Computed values

Calculations on the (11-20) surface of In3NPAs in P3m1 (8.0 Å film) with DFT (PBEsol) yield an average distance from each atom to its closest neighbor of 2.335 Å, a film thickness t from the outermost nuclear positions of 7.162 Å and a minimum nearest-neighbour distance of 2.083 Å.

Calculations on LiZrNbCu (010) in Pmm2 (15.2 Å thick film) with DFT (PBE) yield a surface formation energy of 1.34 J m⁻².

Calculations on PdPTe in Cm with DFT-LDA yield an E_f of -0.21 eV/atom.

With DFT (PBE), we obtain for Zr substituting for Ta in Ta in Im-3m (1 in 32) an electronic DOS in a window of about ±0.4 eV centered on the Fermi energy of 1.319 states/eV per atom.

With DFT (PBE), we obtain for CsLiBr2 in P4/nmm a computed direct band gap of 4.430 eV.

Calculations on monoclinic HfO₂ (010) (7.8 Å thick film) with DFT (PBE) yield an electron affinity χ of 1.91 eV. Experimentally, HfO2 (phase not stated) has an electron affinity of 2.7 eV.

Calculations on a Se_B center in NaPt₃B in P6/mmm (16.7% Se substitution) with rev-vdW-DF2 yield an electronic DOS in a window of about ±0.4 eV centered on the Fermi energy of 0.301 states/eV per atom.

Calculations on a sheet of Mo2S3Te with DFT-LDA yield an electron affinity χ of 4.06 eV.

Calculations on a neutral v_Mg center (site 6 of 6) in Mg₂SSe in Cm (36-atom supercell, referenced to the pure elements) with revPBE+D3(BJ) (remark: doubtful: it includes the strain energy of another functional's geometry) yield a ΔE_f of 5.46 eV.

Calculations on In₂SeS in R3m with TPSS yield a computed bandgap energy of 0.69 eV.

With r2SCAN meta-GGA, we obtain for RbSnI3 in Pm-3m a volume of 47.8 Å³/atom. Experiment gives RbSnI3 (Pnma) a volume of 41.84 Å³/atom (diffraction).

Calculations on CsCl-type RuSi (110) (12.4 Å thick film) with DFT (PBEsol) yield a computed bandgap energy of 0.00 eV. Measurements on bulk RuSi (P213) find a band gap of 0.31 eV (activated resistivity).

Calculations on a neutral v_Si center (site 3 of 4) in IrPt₂PdSi₄ in Pm (+2% biaxial strain in the (001) plane of the ordered structure, 32-atom supercell) with DFT (PBE) yield a mean radial displacement of the defect's first coordination shell (positive outward) of 0.004 Å and a maximum displacement of a host atom from its unrelaxed position of 0.155 Å.

With DFT (PBEsol), we obtain for HfZrTiGeO₈ in I4̄ an a of 4.899 Å and a unit-cell parameter c of 10.41 Å.

Calculations on W₄BO (100) in I4̄m2 (8.7 Å thick film) with DFT-LDA (remark: doubtful: it includes the strain energy of another functional's geometry) yield a surface formation energy of 2.53 J m⁻².

Calculations on beta-Si₃N₄ (0001) (7.3 Å thick film) with r2SCAN meta-GGA yield an ionization potential of 6.00 eV.

With HSE06@PBE, we obtain for SnGeSb₄Te₈ in Cm (remark: doubtful: the step to a band edge, which was taken from another method's bands, may not hold here) a computed direct band gap of 0.200 eV.

With DFT (PBE), we obtain for Mn₃Ge in P6₃/mmc a magnetic moment of 1.21 μB/atom. Measurements on Mn3Ge (D0_22, I4/mmm) find a saturation moment per atom of 0.23 μB (298 K, composition Mn3.4Ge).

Calculations on anosovite-type Ta₃N₅ (001) (10.2 Å thick film) with WC yield an electron affinity χ of 3.48 eV.

With DFT (PBE), we obtain for InCu₃O₂ (100) in P2 (4.6 Å thick film) an electron affinity χ of 3.54 eV.

Calculations on a neutral O interstitial in Au3Cd in Pm-3m (32-atom cell, Cd-rich) with rev-vdW-DF2 (remark: doubtful: it includes the strain energy of another functional's geometry) yield a ΔE_f of -0.01 eV.

With r2SCAN meta-GGA, we obtain for a Se_Bi center in In₃AlAs₃Bi in Amm2 (site fraction 1/4) a ΔE_sub of -1.39 eV.

Calculations on a Sb_Zn center (site 2 of 6) in Zn₆S₅Te in P3m1 (site fraction 1/18) with PET-OMat-S (machine-learned potential) yield a ΔE_sub of 3.00 eV.

Calculations on Mo substituting for Nb in SbNbTe4 in P2/m (1 in 4) with DFT (PBE) yield an electronic DOS in a window of about ±0.4 eV centered on the Fermi energy of 0.518 states/eV per atom.